Computed values

PBEsol gives Ti$_2$PbSrO$_6$ (No. 44) a volume of 12.1 A^3/atom.
HSE06@PBE gives Nb$_2$SrBa$_3$O$_9$ (No. 164) a calculated minimum direct band gap of 4.903 eV.
PBE gives 3R-AlCuO$_2$ a volume of 10.3 A^3/atom. Measurements on AlCuO2 (R-3m) find a volume of 10.04 Å³/atom (diffraction).
MACE-MPA-0+D3(BJ) (machine-learned potential) predicts that GdKSeTe (No. 160) (+2.25% equibiaxial strain in (0001), other strain components zero) has a strain energy of 7.958 meV/atom and an average in-plane stress (σ$_{xx}$ + σ$_{yy}$)/2 (tensile > 0) of 1.704 GPa.
PBEsol predicts that Cd$_3$SeTe$_2$ (No. 156) has a volume of 32.1 A^3/atom.
PBEsol gives Pb$_3$Ge$_2$S$_5$ (No. 166) a formation energy per atom of -0.41 eV atom⁻¹.
LAK gives GeSi$_8$C (No. 44) ([010]–[100] shear strain: +3.38%) (remark: doubtful: the gap is so narrow that the bands may be crossed or inverted) a calculated band-gap energy of 0.10 eV.
r2SCAN predicts that Ag2AlInTe4 (I-4) has a m$_e$* of 0.11 m_e.
PET-OMat-S (machine-learned potential) gives a sheet of GeBi$_2$S$_2$Te$_2$ (+3.2% in-plane uniaxial strain perpendicular to the shortest lattice vector) a strain energy of 2.919 meV/atom and a uniaxial stress (tension positive) of 1.337 N/m.
PBE+U gives Fe$_2$KCs$_2$O$_4$ (No. 9) a cell length a of 6.488 angstrom, a b lattice parameter of 17.59 angstrom, a c-axis lattice parameter of 6.775 angstrom and a ∠(a, c) of the conventional cell of 116.4 deg.
revTPSS predicts that AlInSb$_2$ (No. 115) ((110) plane strained biaxially by +1%) has a hole effective mass (harmonic mean over directions) of 0.093 m_e, a strain energy of 1.184 meV/atom and an average in-plane stress (σ$_{xx}$ + σ$_{yy}$)/2 (tensile > 0) of 0.655 GPa.
r2SCAN gives AlCo (No. 166) a magnetization M of 0.54 μB per atom.
PET-OMAD-S (machine-learned potential) gives B2 ZnLa ((111) plane strained biaxially by -1%) a strain energy of 1.577 meV/atom and an average in-plane stress (σ$_{xx}$ + σ$_{yy}$)/2 (tensile > 0) of -1.026 GPa.
PBE gives the bismuth iron aluminum oxide Bi₂FeAlO₆ (R3, no. 146) (remark: not the ground state) a lowest Γ-point phonon frequency excluding acoustic modes (imaginary reported as negative) of 78.80 cm^-1.
PBE gives MoCaBa$_2$O$_6$ (No. 87) a calculated band-gap energy of 2.29 eV.
PET-MAD-S 1.6 (machine-learned potential) predicts that SnSi2 (I-4m2) (+1.6% biaxial strain in the (110) plane) (remark: without LO-TO splitting) has an ω$_{max}$(Γ) of 433 cm^-1.
MACE-MPA-0 (machine-learned potential) predicts that MoCrMg$_2$O$_8$ (No. 119) has a volume of 12.5 A^3/atom.
PBEsol gives SiGe (No. 166) (uniaxial strain ε = +2% along [11-20]) (remark: without LO-TO splitting) an ω$_{max}$(Γ) of 466 cm^-1. Experimentally, Si0.5Ge0.5 (diamond-type random alloy, Fd-3m) has a highest zone-centre phonon of 490 cm⁻¹ (film, 300 K, Raman scattering).
BLYP predicts that FeCoB (No. 46) has a magnetization M of 1.09 μB per atom.
PBEsol gives Hf$_4$CN$_3$ (No. 12) (input structure: variant 2 in space group C2/m) a volume of 11.6 A^3/atom.
PBE+D3(BJ) predicts that VNbSe4 (P-6m2) (+0.8% biaxial strain in the (0001) plane) has a density of electronic states g(E) within roughly 0.2 eV on either side of the Fermi level of 0.577 states/eV per atom, a spin polarization near the Fermi level of -17.86 %, a maximum local spin moment of 0.912 Bohr magnetons, a strain energy of 1.247 meV/atom and an average in-plane stress (σ$_{xx}$ + σ$_{yy}$)/2 (tensile > 0) of 1.450 GPa.
SevenNet-0 (machine-learned potential) gives TaHf$_5$N$_6$ (No. 38) ((001) plane strained biaxially by -1.6%) a volume of 11.4 A^3/atom.
PBE predicts that B2 GaCo (No. 221) (uniaxial strain ε = -3.6% along [110]) has a ρ of 8.993 g/cm³, an avg. NN distance r$_{NN}$ of 2.474 angstrom, a shortest Ga–neighbor distance in the first coordination shell of 2.474 angstrom, a maximum first-shell Ga–neighbour separation r$_{max}$ of 2.510 angstrom and an average transverse strain of 1.530 %.
PET-MAD-S 1.6 (machine-learned potential) gives In4GaAlAs6 (P3m1) a volume of 26.6 A^3/atom.
LDA gives rhombohedral TiBaO$_3$ a volume of 12.5 A^3/atom. As measured, it has a volume of 12.83 Å³/atom (diffraction).
PBEsol+D3(BJ) gives trigonal Se (P3221) (-1.6% biaxial strain in the (10-10) plane) (remark: without LO-TO splitting) an ω$_{max}$(Γ) of 201 cm^-1. As measured, unstrained Se (trigonal, P3121) has a highest zone-centre phonon of 233 cm⁻¹ (vibrational spectroscopy).
PBEsol gives layered MoLiO$_2$ (No. 166) a formation energy per atom of -1.98 eV atom⁻¹.
PBE gives VN (No. 225) (constrained to the NbN lattice) (remark: doubtful; without LO-TO splitting) an ω$_{max}$(Γ) of 100 cm^-1.
LDA gives CsRbSc2Se4 (C2/m) (-1.5% uniaxial strain along [001], other dimensions held) (remark: doubtful) a m$_e$* of 0.60 m_e.
LDA predicts that C40 TaSi$_2$ (No. 181) has a density of electronic states g(E) within roughly 0.2 eV on either side of the Fermi level of 0.341 states/eV per atom.
MACE-MPA-0 (machine-learned potential) predicts that Zn$_2$MgO$_3$ (No. 156) has a volume of 12.3 A^3/atom.
r2SCAN gives ScIn$_5$N$_6$ (No. 146) (constrained to the In$_5$AlN$_6$ lattice) an avg. NN distance r$_{NN}$ of 2.101 angstrom and an avg. NN distance at the Sc site (4 neighbors) of 2.072 angstrom.